Calculated properties

Calculations on InN (space group P6̄m2) with r²SCAN yield a density of 8.148 g/cm³, a mean distance to the nearest neighbour of 2.365 Å, a lattice constant a of 3.222 Å, a lattice constant c of 2.921 Å and a mean distance from the In site to its 6 nearest neighbours of 2.365 Å. Experiment gives InN (hexagonal, P63mc) a density of 6.89 g/cm³.
With PBE0, we obtain for CsNaGeF₆ (space group P312) a theoretical band gap of 9.1 eV.
With GGA-PBEsol, we obtain for FeV2Si2 (space group P4/mbm) a density of states within about 0.2 eV of the Fermi level of 0.710 states/eV per atom, a spin polarisation near the Fermi level of -22.41 % and a largest spin moment on one atom of 1.196 μB.
Calculations on YFeIn (space group C2/m) (external pressure of 4 GPa) with GGA-PBEsol yield a volume of 19 Å³ per atom.
With vdW-DF-cx, we obtain for Hf₃PtS₂Se₆ (space group P2/m) (+1% axial strain in the [010] direction) a theoretical smallest direct gap of 0.353 eV.
Calculations on NbSn₂S₅Se (space group P3m1) with r²SCAN yield a density of states within about 0.2 eV of the Fermi level of 0.261 states/eV per atom.
With GGA-PBEsol, we obtain for Ta₃Fe₅ (space group R32) an energy of formation of -0.1 eV per atom.
Calculations on CaScZn₂Ge₂ (space group P3̄m1) (cell parameters taken from CaScCu₂Ge₂) with GGA-PBEsol yield a theoretical band gap of 0.0 eV.
With MS1, we obtain for Fe₄Ir (space group I4/m) (biaxially strained by +2.4% in the (100) plane) a net moment of 2.2 μB per atom.
With HSE, we obtain for Mo₄Cu₃ (space group Fmmm) (+3.6% strain along [001], no Poisson relaxation) a theoretical band gap of 0.0 eV.
Calculations on EuNiSn₃ (space group I4mm) (biaxially strained by -1.6% in the (001) plane) with PET-OMat-S (machine-learned potential) yield a volume of 24 Å³ per atom.
Calculations on crystalline borazine (BNH₂) with r²SCAN+D4 yield a volume of 9 Å³ per atom. Experimentally, it has a volume of 10.14 Å³/atom (diffraction).
With GGA-PBEsol, we obtain for a sheet of SnO a theoretical smallest direct gap of 3.189 eV.
Calculations on layered perovskite Sr₂Nb₂O₇ (space group Cmc2₁) (biaxially strained by -1.5% in the (001) plane) with r²SCAN (remark: doubtful) yield a hole mass (harmonic mean over directions) of 2.271 m_e.
With r²SCAN, we obtain for LaScOSe₂ (space group P4/nmm) a lattice constant a of 4.000 Å, a lattice constant c of 13.99 Å, a density of 5.309 g/cm³ and a mean distance to the nearest neighbour of 2.497 Å.
With GGA-PBEsol, we obtain for KAsHf₂O₆ (space group Amm2) a volume of 14 Å³ per atom.
With PET-OMat-S (machine-learned potential), we obtain for NbIrAgAl (space group P42/mmc) an elastic constant C44 of 64.72 GPa, a Poisson's ratio (Hill average) of 0.406, a longitudinal speed of sound in a polycrystal of 4.580 km/s, a transverse speed of sound in a polycrystal of 1.825 km/s and an elastic Debye temperature of 243.0 K.
With GGA-PBEsol, we obtain for PtIrNi (space group P3m1) an energy of formation of 0.1 eV per atom.
Calculations on fcc Ir (space group Fm-3m) (+3% shear strain between [110] and [001]) with optB88-vdW yield a density of states within about 0.2 eV of the Fermi level of 0.988 states/eV per atom, a mean Fermi velocity of 7.478 10⁵ m/s, an energy relative to the unstrained cell of 10.56 meV/atom and a shear stress of 7.290 GPa.
With r²SCAN, we obtain for Ni₃AuC (space group Pm3̄m) (cell parameters taken from Ni₃AuO) a mean distance to the nearest neighbour of 2.077 Å and a mean distance from the C site to its 6 nearest neighbours of 1.919 Å.
Calculations on ordered CdS₀.₇₅Se₀.₂₅ (space group Pm) (+3% shear, axes [100] and [001]) with HSE yield a mean electron mass of 0.15 electron masses.
With GGA-PBEsol, we obtain for Ga₄GeSb₂Te (space group Fmm2) (Fmm2 ordered phase) an energy relative to the I-42m order of 9.648 meV/atom.
With r²SCAN, we obtain for Ag2CdSnS2Se2 (space group Ama2) a density of states within about 0.4 eV of the Fermi level of 0.260 states/eV per atom and an energy relative to the Fmm2 order of 95.66 meV/atom.
With MACE-MPA-0 (machine-learned potential), we obtain for Ca2Pd3AgSn4 (space group P-4m2) an elastic constant C44 of 7.92 GPa, a Poisson's ratio (Hill average) of 0.424, a longitudinal speed of sound in a polycrystal of 3.383 km/s, a transverse speed of sound in a polycrystal of 1.228 km/s and an elastic Debye temperature of 145.1 K.
Calculations on Ca₃SiO₅ (space group I4/mcm) with RS-DDH yield a theoretical band gap of 6.7 eV.
Calculations on C₅H₅NSe₃ (space group P1̄) with rVV10 yield a bulk modulus of 14 GPa.
With GGA-PBEsol, we obtain for Au₉AgIn₂ (space group I4/mmm) (56% unlike-species pairs, I4/mmm ordering) a density of states within about 0.4 eV of the Fermi level of 0.328 states/eV per atom and an energy relative to the P4/mmm order of -2.577 meV/atom.
Calculations on Pb₂RuBiO₆ (space group Fm3̄m) (cell parameters taken from Ba₂RuBiO₆) with r²SCAN yield a net moment of 0.3 μB per atom.
Calculations on Yb₂CN₂Cl₂ (space group C2/m) with GGA-PBEsol yield a transverse speed of sound in a polycrystal of 2.093 km/s and an elastic Debye temperature of 272.1 K.
With r²SCAN, we obtain for Ru2Ag2Co (space group R3m) a net moment of 0.3 μB per atom.
Calculations on TaNb₃As₄Se₄ (space group C2) (external pressure of 5 GPa) with GGA-PBEsol yield a volume of 18 Å³ per atom.
With r²SCAN+D4, we obtain for C16H8F6O6S2 (space group P-1) (at 6 GPa) (remark: doubtful: the cell isn't fully relaxed) a theoretical band gap of 1.6 eV.